Simulation summary

[hybrid DFT (HSE06)] BeHg3TeS3 (R3m, #160), uniaxial strain ∥ [1-100]: -2.4%, transverse dimensions constant (remark: without LO-TO splitting): highest-frequency Γ mode without LO–TO splitting = 520 cm⁻¹
[DFT (r2SCAN)] LiRhF6 (R-3, #148): magnetic moment per atom = 0.25 μB/atom
[hybrid DFT (HSE06)] MgSnN2 (I41/amd): formation energy = -0.26 eV atom⁻¹
[DFT (PBEsol)] HgCd3S2Te2 (P3m1, #156), in the unit cell of HgZn3S2Te2: min. optical phonon freq. at Γ (imag. as negative) = -32.70 cm⁻¹
[DFT (LDA)] YScInN3 (I4mm, #107), (001) biaxial strain, ε∥ = +1.6%, ε⊥ = 0: strain energy per atom = 8.289 meV per atom, direction-averaged in-plane stress σip (positive for tension) = 6.297 GPa
[DFT (PBEsol)] NbNiGe (P4/nmm, #129): bulk elastic modulus = 205 GPa
[DFT (r2SCAN)] GaAlBiSb (Cc, #9), [001]–[010] shear strain: +3%: strain energy per atom = 2.736 meV per atom, τ = 0.953 GPa
[TPSS] Ca2VO4 (I4/mmm, #139) (remark: doubtful: it includes the strain energy of another functional's geometry): formation energy = -2.85 eV atom⁻¹
[DFT (r2SCAN)] rhombohedral BaTiO3 (R3m), +2% biaxial strain in the (10-10) plane (remark: without LO-TO splitting): highest-frequency Γ mode without LO–TO splitting = 556 cm⁻¹; vs expt.: unstrained BaTiO3 (R3m): highest zone-centre phonon 522 cm⁻¹ (single crystal, Raman scattering)
[AM05] Ti3TaNb2Mn3Ru3 (Cmm2, #35): near-Fermi-level density of states (DOS, window half-width ≈ 0.4 eV) = 0.385 states/eV per atom
[DFT (PBEsol)] Zn6SeTe3S2 (C2, #5): atomic volume = 19.7 Å^3/atom
[hybrid DFT (HSE06)] ScZrN2 (P4/mmm), -1.5% uniaxial strain along [110] (remark: without LO-TO splitting): highest-frequency Γ mode without LO–TO splitting = 559 cm⁻¹
[DFT (r2SCAN)] InBiO4 (P2/c) (remark: without LO-TO splitting): highest-frequency Γ mode without LO–TO splitting = 665 cm⁻¹
[N12] ZrAu (P4/nmm, #129): near-Fermi-level density of states (DOS, window half-width ≈ 0.2 eV) = 0.551 states/eV per atom, average electron speed at the Fermi level = 4.832 10⁵ m/s
[SevenNet-l3i5+D3(BJ) (machine-learned potential)] Cs2AgTlCl5F (I4mm): atomic volume = 28.3 Å^3/atom
[r2SCANh] layered LiNbO2: calculated lowest direct band-gap energy E_dir = 2.388 eV
[hybrid DFT (HSE06)] Mg5ZnS2Te4 (Cm): calculated bandgap energy = 2.50 eV
[DFT (r2SCAN)] NaLiAu2Pb2Te4 (P2, #3): calculated density = 7.213 g/cm³, mean nearest-neighbor separation = 2.793 Å, cell parameter a = 7.879 Å, lattice constant b = 4.930 Å, c-axis length = 8.133 Å, angle between the a and c axes of the conventional cell = 100.6 deg
[vdW-DF-C09] SrCaO2 (R-3m, #166): average electron effective mass = 0.51 m0
[DFT (PBEsol)] BeMg3Te3S (Cm, #8): average electron effective mass = 0.27 m0
[DFT (PBEsol)] Au3InSnBi (R3), +1.8% shear strain between [11-20] and [1-100]: near-Fermi-level density of states (DOS, window half-width ≈ 0.2 eV) = 0.418 states/eV per atom, strain energy per atom = 0.163 meV per atom, τ = 0.105 GPa
[DD-RSH-CAM] delafossite LuAgO2: calculated bandgap energy = 4.44 eV
[r2SCAN+rVV10] stannite Cu2MnSnSe4 (I-42m, #121), +1% biaxial strain parallel to (001): calculated bandgap energy = 0.00 eV; vs expt.: unstrained Cu2MnSnSe4 (kesterite, I-4): band gap 0.88 eV (direct)
[r2SCAN+D3(BJ)-ATM+SOC] orthorhombic SrZrO3 (Pnma, #62), +1% biaxial strain parallel to (001): atomic volume = 14.0 Å^3/atom; vs expt.: unstrained SrZrO3 (Pnma): volume 13.79 Å³/atom (diffraction)